First-principles data

| crystal | space group | system | functional | remark | result | experimental value |
|---|---|---|---|---|---|---|
| TiPt4Ni3Si8 | Pm | Au substituting for Pt (site 2 of 4), 1 in 8 | DFT (PBEsol) | - | substitution energy E<sub>sub</sub> 1.52 eV | - |
| Co2 Pt1 | - | slab cut parallel to the (110) plane, about 7 Å thick ({100} on the underlying cubic axes), with Ni for the outermost Co | PBEsol+SOC | - | calculated electronic band gap 0.00 eV | - |
| Cd1 O3 Sn1 | R3c | - | HSEsol | - | calculated largest E<sub>g</sub> near the Fermi energy 2.400 eV; calculated HOMO-LUMO energy gap ΔE<sub>HL</sub> 2.400 eV | Cd1 O3 Sn1 (Pnma): band gap = 3.0 eV (powder) |
| CoC4N2H8O4 | C2/m | - | DD-r²SCANH | - | calculated largest E<sub>g</sub> near the Fermi energy 5.209 eV; calculated HOMO-LUMO energy gap ΔE<sub>HL</sub> 5.209 eV; max. atomic spin moment m<sub>s</sub> 2.756 μ_B | - |
| Cu1 Ga1 Hf1 Sc1 | F-43m | - | rMS-RPBEl | doubtful: it includes the strain energy of another functional's geometry | formation enthalpy -0.36 eV per atom | - |
| Cs2 Ga2 O1 P2 | C2/m | - | DFT (r2SCAN) | - | average bond length from P to its 3 closest atoms 2.432 Å | - |
| O1 Zn1 | I4/m | (110)-oriented surface, 11.6 Å film | WC | doubtful: it includes the strain energy of another functional's geometry | surface energy per unit area 0.63 J m⁻² | - |
| ordered BeSe<sub>0.5</sub>Te<sub>0.5</sub> | I-42d | - | GLLB-SC | doubtful | electron effective mass m* 0.35 m0 | - |